DFT results

| compound | space group | case | functional | cell volume per atom [Å^3/atom] | experiment |
|---|---|---|---|---|---|
| CrVO4-type PVO4 | - | non-spin-polarized | DFT-PBEsol | 9.9 | PVO4 (Cmcm): volume 10.65 Å³/atom (diffraction) |
| HfSiC2 | P3m1 | under uniaxial strain of -1% in the [0001] direction | DFT-PBEsol | 12.9 | - |